DFT results

[DD-r2SCANH with spin-orbit coupling] Li4TlY3O8 [P-4m2]: difference between the lowest direct and fundamental band gaps (E_dir − Eg) in DD-r2SCANH = 1.03 eV
[r²SCAN] rhombohedral Fe8Sb (iron antimonide) [R-3]: formation energy = 0.02 eV atom⁻¹
[PBEsol+DMFT at 600 K with a fixed double counting, paramagnetic] tetragonal AcMnGe (actinium manganese germanide) [P4/nmm], double counting: fixed, kelvin: 600: calculated paramagnetic-phase band gap from dynamical mean-field theory = 0.0 eV, largest screened local moment along one axis from paramagnetic DMFT = 3.5 μB, highest DMFT-calculated instantaneous local moment along the quantization axis = 3.67 μB
[r²SCAN] Rb2CuFeF6 [Fm-3m]: ρ = 4.67 g/cc, ΔE vs. competing phases = 47 meV per atom, energy of cohesion = 4.09 eV atom⁻¹
[r2SCAN+rVV10] monoclinic RbScTiO4 (rubidium scandium titanium oxide) [P21/m]: volume per atom = 15.3 Å³ per atom
[r2SCAN+rVV10] BiIrS3 [Pnma]: net spin moment = 0.00 Bohr magnetons per atom
[GGA-PBEsol] orthorhombic ZrMnFe intermetallic [Imma]: formation energy = -0.23 eV atom⁻¹
[r2SCAN+U+rVV10 fit to orders, mean field] CsCrBrCl2 [I4/mcm]: MFA Curie temperature from a fit to different magnetic orderings = 323 K
[HSE] PdAu2Cl4 [P-1]: calculated band gap Eg = 1.77 eV
[r²SCAN] tetragonal Mo3B2 (molybdenum boride) [P4/mbm]: net spin moment = 0.00 Bohr magnetons per atom
[r²SCAN] cubic MnCo2Te (manganese cobalt telluride) [Fm-3m]: formation energy = 0.07 eV atom⁻¹
[GGA-PBE] NdRuSi [P4/nmm]: volume per atom = 20.7 Å³ per atom; vs experimental value: volume 19.98 Å³/atom (diffraction)